DFT results

Within PBEsol, MoCrSiGe (space group #4) (remark: doubtful: it includes the strain energy of another functional's geometry) is found to have a formation energy of -0.18 eV/atom.
Within r2SCAN, SnGeSi2O8 (space group #71) is found to have a hole mass (harmonic mean over directions) of 1.336 m_e, a shear modulus (Hill average) of 154.1 GPa, a Young's modulus (Hill average) of 387.8 GPa, an energy of mixing from GeSiO4 and SnSiO4 in the Cmmm structure of 24.70 meV/atom, a transverse speed of sound in a polycrystal of 5.233 km/s and an elastic Debye temperature of 825.2 K.
Within PBEsol, Al2TaNbO8 (space group #8) is found to have a lattice constant a of 12.16 Å, a lattice constant b of 3.775 Å, a lattice constant c of 6.464 Å, a density of 5.357 g/cm³, a mean distance to the nearest neighbour of 1.864 Å and a β of the conventional cell of 107.8 °.
Within PBE+D3(BJ), 1T-TaS2 (space group #164) is found to have a density of states within about 0.2 eV of the Fermi level of 0.471 states/eV per atom and a mean Fermi velocity of 5.527 10⁵ m/s.
Within r2SCAN, a (11-20)-oriented PbSiGe2 surface (space group #156) (4.2 Å film) (remark: doubtful: it includes the strain energy of another functional's geometry) is found to have a surface energy of 0.66 J/m2.
Within PBEsol, MnNiAs2O6 (space group #160) is found to have a mean electron effective mass of 0.74 m_e.
The point defect O_C (next to 2 Nb and 3 Ta) in Ta2NbC3 (space group #187) (1 in 18) was studied in LDA, where its density of states within about 0.4 eV of the Fermi level equals 0.448 states/eV per atom.
Within PBE, the point defect In_Mg in MgCoGeO4 (space group #74) (1 in 4) (remark: doubtful) is found to have a net spin moment of the cell of 0.001 μB and a largest spin moment on one atom of 2.472 μB.
Within HSE06@PBE, a neutral Br vacancy in LiBr (space group I4/mmm) (under +2% of biaxial strain in the (001) plane, 32-atom cell) is found to have a calculated widest gap near the Fermi level of 3.987 eV, a calculated gap between filled and empty levels of 0.982 eV, a net spin moment of the cell of 1 μB and a largest spin moment on one atom of 0.014 μB. Experimentally, undoped LiBr (Fm-3m) has a band gap of 7.6 eV.
Within RPBE+D3, the neutral point defect Va_Cd (site 1 of 2) in Cd3ZnTe2Se2 (space group #35) (32-atom cell) (remark: doubtful: the moment doesn't fit the electron count, so bands are partly filled on this k-mesh) is found to have a calculated widest gap near the Fermi level of 0.747 eV and a calculated gap between filled and empty levels of 0.000 eV.
Within PBEsol, In5P2As3 (space group R3m) is found to have a volume of 27.0 Å³/atom.
a (11-20)-oriented ordered AlP0.5As0.5 surface (space group #166) (16.4 Å film) was studied in r2SCAN, where its calculated band gap equals 0.00 eV.
Within PBE, a slab model of the (110) surface of HfC (about 10 Å thick) is found to have a work function of 3.53 eV.
Zr2SnSiO8 (space group #119) was studied in PBE, where its elastic Debye temperature equals 509.4 K.
Within HSE06, a (11-20)-oriented Ge5Si surface (space group #156) (8.1 Å film, hydrogen-capped) is found to have an electron affinity of 3.24 eV.
Within PBE, a (100)-oriented IrO2 surface (space group #136) (17.9 Å film) is found to have a work function of 6.12 eV.
Within PW91, a (110)-oriented chalcopyrite CdGeAs2 surface (6.4 Å film) (remark: doubtful: it includes the strain energy of another functional's geometry) is found to have a surface energy of 0.54 J/m2.
a (11-20)-oriented ordered Mg0.25Zn0.75S surface (space group #156) (5.7 Å film) was studied in PBEsol, where its electron affinity equals 3.33 eV.
Within PBE, a neutral B vacancy (site 2 of 4) in MoCrB8 (space group C2/m) (30-atom cell) is found to have a mean outward shift of the defect site's first shell of neighbours of 0.051 Å and a largest shift of a host atom of 0.229 Å.
Within PBEsol, Ca3Pb (space group Pm-3m) (remark: doubtful) is found to have a density of states within about 0.4 eV of the Fermi level of 0.370 states/eV per atom.
ordered AlP0.4As0.6 (space group #119) was studied in r2SCAN, where its formation energy equals -0.67 eV/atom.
Within r2SCAN+SOC, the point defect Sn_Sb in breithauptite (NiSb) (space group #194) (1 in 16) is found to have a density of states within about 0.4 eV of the Fermi level of 0.475 states/eV per atom.
Within PBEsol, a (11-20)-oriented ordered Cd0.5Zn0.5S surface (space group #156) (9.8 Å film) is found to have an ionization energy of 6.03 eV.
InGa2Al2As5 (space group #160) was studied in PBE (remark: doubtful: the gap is so narrow that the bands may be inverted), where its hole mass (harmonic mean over directions) equals 0.094 m_e.
Within MACE-MPA-0 (machine-learned potential), Zr2Nb3Si2N3 (space group Cm) is found to have a shear modulus (Hill average) of 56.87 GPa, a Young's modulus (Hill average) of 153.5 GPa and a highest zone-centre vibration of the computed cell of 479.8 cm⁻¹.
Within r2SCAN, a (001)-oriented rock-salt YAs surface (17.5 Å film) is found to have a density of states within about 0.2 eV of the Fermi level of 0.053 states/eV per atom.
Within PBEsol, a (100)-oriented ordered W0.5Mo0.5Si2 surface (space group #12) (7.8 Å film) is found to have a surface energy of 2.67 J/m2.
Within r2SCAN, ordered RuGe0.75Si0.25 (space group #146) is found to have a lattice constant a of 6.849 Å and a lattice constant c of 8.277 Å.
Within SevenNet-0 (machine-learned potential), Ta2Nb2MoWP6 (space group #38) is found to have a volume of 15.4 Å³/atom.
Within AM05, a (100)-oriented ordered Sn0.25Si0.75 surface (space group #12) (13.2 Å film, hydrogen-capped) is found to have an electron affinity of 3.66 eV.
HfZr2VSe8 (space group #12) was studied in PBE+D3(BJ), where its mean spacing of the layers equals 5.974 Å.
The point defect Bi_Sn in HfSnO4 (space group #31) (1 in 4) was studied in SevenNet-0 (machine-learned potential), where its substitution energy equals 2.28 eV.